DFT results

Crystal & Space group & System & Theory & Remark & Calculated band gap [eV] & experiment \\
\hline
InCa$_{3}$N$_{3}$(0001) & P6$_{3}$/m, hexagonal & film thickness 7.5 Å & HISS+SOC & - & 2.21 & - \\
ordered BaSn$_{0.5}$Si$_{0.5}$Ge & Pc, monoclinic & - & HSE & - & 0.00 & - \\
ZnCuTe$_{2}$(11$\bar{2}$0) & P3m1, trigonal & film thickness 4.1 Å & HSE & - & 0.00 & - \\
Cs2TeCl4I2 & I4/mmm & (101) surface, 12.5 Å film & HISS+SOC & - & 2.77 & - \\
In$_{3}$Ag$_{8}$(110) & C2/m, monoclinic & film thickness 3.7 Å & HSE & - & 0.00 & - \\
SrWO4 & - & (010) film, about 12 Å thick (on the ordered crystal's own axes), with S for the outermost O & HISS & - & 3.28 & - \\
Al$_{3}$CuTi$_{4}$ & R3m, rhombohedral & - & HSE & - & 0.00 & - \\
Sn$_{2}$CaS$_{5}$ & Pmmn, orthorhombic & two-dimensional crystal, number of layers: 3 & DFT-LDA & - & 1.11 & - \\
Al$_{8}$Pt$_{3}$Ru$_{5}$ & Pm$\bar{3}$m, cubic & - & v2-sregTM & - & 0.00 & - \\
MgTeO$_{4}$ & F$\bar{4}$3m, cubic & - & SCAN0 & - & 5.85 & - \\
Ag$_{2}$SiTe$_{3}$ & Imm2, orthorhombic & - & GGA-PBEsol & - & 0.00 & - \\
MoVNbSi$_{2}$ & Cmmm, orthorhombic & - & HISS & - & 0.00 & - \\
Al$_{2}$AuTi$_{3}$(010) & Cmmm, orthorhombic & film thickness 11.7 Å & BLYP & - & 0.00 & - \\
Ti$_{4}$C$_{2}$PSe & P$\bar{6}$m2, hexagonal & - & SOGGA & - & 0.00 & - \\
Sn$_{2}$CdO$_{2}$Br$_{2}$ & C2/m, monoclinic & two-dimensional crystal, number of layers: 2 & HSE12s & - & 2.94 & - \\
Cs2MnF2Cl4 & I4/mmm & (100) surface, 3.4 Å film & HISS & - & 2.70 & - \\
Ta$_{2}$Ti$_{4}$C$_{5}$(110) & C2/m, monoclinic & film thickness 4.4 Å & AM05 & - & 0.00 & - \\
A15 PbNb$_{3}$ & - & - & r²SCAN & - & 0.00 & band gap = 0 eV (A15, a metal, no gap) \\
ceria (CeO2) & Fm-3m & (111) surface, 9.3 Å film & TASK & - & 2.43 & bulk CeO2 (Fm-3m): optical gap = 3.25 eV (from O 2p to Ce 4f states, at an unstated temperature, by diffuse reflectance) \\
Hf3TiNi4Ga2Bi2 & C2 & - & HSE & doubtful & 0.54 & - \\
ordered RhPSe$_{0.5}$S$_{0.5}$ & P2$_{1}$, monoclinic & - & BEEF-vdW & - & 1.12 & - \\
Zn$_{3}$Au$_{2}$(11$\bar{2}$0) & P$\bar{3}$m1, trigonal & film thickness 8.6 Å & HSE & - & 0.00 & - \\
NbTa$_{2}$P & - & (010) slab, around 14 Å in thickness, indices relative to the ordered structure's axes & GAM & - & 0.00 & - \\
In$_{2}$Ti$_{6}$O(111) & Fm$\bar{3}$m, cubic & film thickness 14.3 Å & r²SCAN & - & 0.00 & - \\
ZnNi$_{2}$V(110) & P4/mmm, tetragonal & film thickness 5.4 Å & HISS & - & 0.00 & - \\
Sc3PdO & - & (100) film, about 9 Å thick (on the ordered crystal's own axes), with In for the outermost Sc & HSE & - & 0.00 & - \\
orthorhombic InAgS$_{2}$(100) & - & film thickness 14.0 Å & HSEsol & - & 1.70 & bulk InAgS2 (Pna21): band gap = 1.98 eV (300 K, polarized electroreflectance) \\
ordered Mg$_{0.25}$Zn$_{0.75}$S$_{0.25}$Te$_{0.75}$ & Pm, monoclinic & - & TPSSh & - & 1.38 & - \\
IrFeRuSi & F$\bar{4}$3m, cubic & - & GGA-PBEsol & - & 0.00 & - \\
CoSc & Pm$\bar{3}$m, cubic & - & HSE & - & 0.00 & band gap = 0 eV (CsCl type, a metal, no gap) \\
Pb2Ti3O8 & C2/m & (110) surface, 5.3 Å film & LDA+U & - & 2.98 & - \\
VOF2 & Imm2 & - & r²SCAN & - & 1.37 & - \\